Computed values

1. InAlN2 in P3m1: PET-OMat-S (machine-learned potential) energy of formation -0.6 eV/atom
2. CdZnW$_{2}$O$_{8}$ in P2, -0.8% [001] uniaxial strain: CHGNet 0.3.0 (machine-learned potential) volume 12 Å³/atom
3. HfPdSi in Pnma, at a pressure of 10 GPa: DFT (PBE) lattice constant a 6.475 Å, lattice constant b 3.824 Å, lattice constant c 7.491 Å, density 11.21 g/cm³, mean distance to the nearest neighbour 2.533 Å, shortest distance from Pd to its first shell of neighbours 2.453 Å; vs measured: HfPdSi (Pnma): a = 6.57, b = 3.874, c = 7.565 Å (diffraction, on the paper's own axes)
4. Mn$_{3}$SbO$_{4}$F$_{3}$ in R3: PBE+U energy of formation -2.3 eV/atom
5. MoNbN2 in P4/mmm: DFT (PBEsol) lowest optical phonon at the zone centre (negative if imaginary) -347.1 cm⁻¹
6. HfTiO$_{4}$ in P2$_{1}$/m: DFT (PBEsol) volume 11 Å³/atom
7. Pd$_{5}$InAs in P4/mmm, under biaxial strain of -3% in the (001) plane: PET-MAD-S 1.6 (machine-learned potential) energy relative to the unstrained cell 21.11 meV/atom, mean in-plane stress, positive in tension -7.441 GPa
8. BaPt2S3 in P41212, -0.8% biaxial strain in the (001) plane: PET-OMAD-S (machine-learned potential) energy relative to the unstrained cell 0.821 meV/atom, mean in-plane stress, positive in tension -0.701 GPa
9. 1T-HfS2 in P-3m1, -3.6% biaxial strain in the (0001) plane: DFT-LDA volume 19 Å³/atom
10. Ga$_{5}$Al$_{3}$Se$_{8}$ in P3m1, under biaxial strain of +2% in the (0001) plane: PET-OMat-S+D3(BJ) (machine-learned potential) volume 25 Å³/atom
11. hcp Fe in P63/mmc, +3% uniaxial strain along [11-20]: PW91 (remark: doubtful) volume 10 Å³/atom; vs measured: unstrained Fe (Im-3m): volume 11.73 Å³/atom (diffraction)
12. Al$_{3}$SbAs$_{2}$ in P3m1: HSE06@PBE computed band gap 1.2 eV
13. FeB2 in Pnma, -2% biaxial strain in the (010) plane: HSE06 hybrid DFT computed smallest direct gap 1.336 eV
14. WP$_{2}$ in C2/m: PET-MAD-S 1.6 (machine-learned potential) volume 15 Å³/atom; vs measured: volume 14.60 Å³/atom (diffraction)
15. InAlO$_{3}$ in R3m, (11-20) biaxial strain, ε$_{∥}$ = -3%, ε$_{⊥}$ = 0: AM05 energy relative to the unstrained cell 28.11 meV/atom, mean in-plane stress, positive in tension -14.46 GPa
16. CdZn$_{3}$S$_{4}$ in P3m1, under biaxial strain of +1.5% in the (0001) plane: DFT (PBEsol) hole mass (harmonic mean over directions) 0.529 m_e, energy relative to the unstrained cell 3.367 meV/atom, mean in-plane stress, positive in tension 1.916 GPa
17. WTiSe$_{3}$Te, 2D form, -0.75% equibiaxial in-plane strain: DFT (PBE) (remark: doubtful) work function 5.4 eV
18. Sn2Ge5Te7 in C2/m: DFT (PBEsol) energy of formation -0.1 eV/atom
19. Sn$_{3}$C$_{2}$Ge in P6$_{3}$mc: MACE-MPA-0 (machine-learned potential) (remark: doubtful: it includes the strain energy of another functional's geometry) energy of formation 0.7 eV/atom
20. La2YAlO6 in C2/m: r2SCAN meta-GGA density 6.236 g/cm³, mean distance to the nearest neighbour 2.046 Å, lattice constant a 9.769 Å, lattice constant b 5.644 Å, lattice constant c 5.711 Å, β of the conventional cell 124.1 °
21. TiPtCuAl$_{3}$ in Amm2, at a pressure of 1.5 GPa: DFT (PBEsol) computed band gap 0.0 eV
22. KNa$_{5}$NiO$_{4}$ in Cc: PBE+U volume 15 Å³/atom
23. CrSi$_{2}$ in P6$_{4}$22, -2.4% [0001] uniaxial strain: GW (G0W0@PBE) computed band gap 0.5 eV; vs measured: unstrained CrSi2 (P6222): band gap 0.35 eV
24. PbSnO$_{3}$ in P4mm: DFT (PBE) computed smallest direct gap 2.111 eV; vs measured: PbSnO3 (Fd-3m): band gap 2.8 eV (powder, UV-vis diffuse reflectance)
25. BiGaO$_{3}$ in C2/m: DFT (PBE) shortest distance from O to its first shell of neighbours 1.946 Å, longest distance from O to its first shell of neighbours 2.135 Å
26. Mg$_{2}$ZrSnO$_{6}$ in P4/mmm: DFT-LDA density 4.589 g/cm³, mean distance to the nearest neighbour 2.157 Å, lattice constant a 5.646 Å, lattice constant c 4.024 Å, mean distance from the Mg site to its 12 nearest neighbours 2.831 Å
27. InTe in R3m: PBE+D3(BJ) computed band gap 0.2 eV; vs measured: InTe (tetragonal TlSe-type, I4/mcm): band gap 0.4 eV (77 K, scanning tunnelling spectroscopy)
28. La$_{2}$O$_{2}$Te in I4/mmm: HSE06 hybrid DFT computed band gap 2.9 eV
29. Mg$_{2}$InAlO$_{5}$ in P6$_{3}$/mmc: r2SCAN meta-GGA energy of formation -2.7 eV/atom
30. CrPS$_{4}$, 2D form, +1% equibiaxial in-plane strain: DFT (PBEsol) net moment 0.5 μB/atom
31. TiCu in Amm2, -3% strain along [100], no Poisson relaxation: DFT (PBE) density of states within about 0.2 eV of the Fermi level 1.026 states/eV per atom, energy relative to the unstrained cell 7.664 meV/atom, uniaxial stress, positive in tension -5.505 GPa
32. TiCrN$_{2}$ in P2/m, strained +3% in shear between [001] and [010]: DFT (PBEsol) density of states within about 0.4 eV of the Fermi level 0.430 states/eV per atom, spin polarisation near the Fermi level 0.97 %, largest spin moment on one atom 2.207 μB, energy relative to the unstrained cell 5.184 meV/atom, shear stress 6.237 GPa